DFT results

TASK gives CSe$_{2}$ (carbon diselenide) (space group R$\bar{3}$c) (at a pressure of 1 GPa) a theoretical smallest direct gap of 2.946 eV. r2SCAN predicts that Ag$_{3}$AuIn$_{8}$ (space group I4$_{1}$22) (remark: doubtful) has a density of electronic states g(E) within roughly 0.4 eV on either side of the Fermi level of 0.344 states/eV per atom. r2SCAN gives Sr2Pd3ZnGe4 (space group P-4m2) (-0.5% uniaxial strain along [001]) an a-axis length of 4.386 Å, a lattice parameter c of 10.31 Å, a density ρ of 7.122 g/cm³, a mean nearest-neighbor separation of 2.701 Å, a distance from germanium to the closest atom in its first coordination shell of 2.527 Å and a distance from Ge to its farthest first-shell neighbor of 2.573 Å. r2SCAN predicts that Co$_{4}$Ga$_{3}$Al (space group R$\bar{3}$m) has a ΔE$_{f}$ of -0.27 eV per atom. r2SCAN predicts that PbZn$_{2}$SSe$_{2}$ (space group P3m1) (remark: doubtful: it includes the strain energy of another functional's geometry) has a ΔE$_{f}$ of -0.56 eV per atom. PBEsol predicts that cubic perovskite SrFeO3 (space group Pm-3m) (spins 120° spiral) has a net spin moment of 0.00 μB/atom. Experimentally, SrFeO3 (Pm-3m) has a saturation moment per atom of 0.7 μB (in a saturating field, 4 K, pulsed-field magnetization along [111]). PBEsol gives CsRbK$_{2}$Ca$_{4}$As$_{4}$ (space group I4mm) an average electron effective mass of 0.23 mₑ. rSCAN predicts that MgRhNiIn (space group F$\bar{4}$3m) has a V/N of 15.0 Å³ per atom. SevenNet-0 (machine-learned potential) predicts that FeNi2B (space group Pnma) (+1% biaxial strain in the (001) plane) has an E$_{strain}$ of 1.338 meV/atom and a mean in-plane stress (negative in compression) of 2.202 GPa. PBEsol predicts that LiTiRhSn (space group F$\bar{4}$3m) has a G$_{VRH}$ of 67.57 GPa, a Hill-averaged Young's modulus of 174.9 GPa, an elastic constant C$_{11}$ of 198.4 GPa, an elastic constant C$_{12}$ of 113.3 GPa and an elastic constant C$_{44}$ of 92.11 GPa. r²SCAN+SOC predicts that VPt$_{3}$ (space group P6$_{3}$/mmc) has a density of electronic states g(E) within roughly 0.2 eV on either side of the Fermi level of 0.897 states/eV per atom, a maximum local spin moment of 1.159 μ_B, a maximum absolute m$_{orb}$ over all atomic sites of 0.051 μ_B and an energy relative to the Pm$\bar{3}$m phase of 24.31 meV/atom. As measured, VPt3 (phase not stated) has an ordered moment of 1 μB (for V, 1.7 K, atomically ordered). RPA@PBEsol gives Fe2Mn (space group P-3m1) (remark: doubtful: it includes the strain energy of another functional's geometry) a ΔE$_{f}$ of 0.13 eV per atom. PBE0 gives MgZn$_{2}$Cl$_{6}$ (space group C2/m) (-1.5% (001) biaxial strain) a theoretical electronic band gap of 6.69 eV. HSE12s predicts that Al$_{4}$NPAs$_{2}$ (space group P$\bar{4}$m2) has a theoretical electronic band gap of 1.40 eV. HSE06+D3(BJ) predicts that C$_{5}$H$_{12}$Cl$_{2}$N$_{4}$OZn (space group P$\bar{1}$) has a theoretical smallest direct gap of 5.886 eV. rVV10 gives C$_{20}$F$_{18}$ (space group C2) a bulk modulus K of 14 GPa.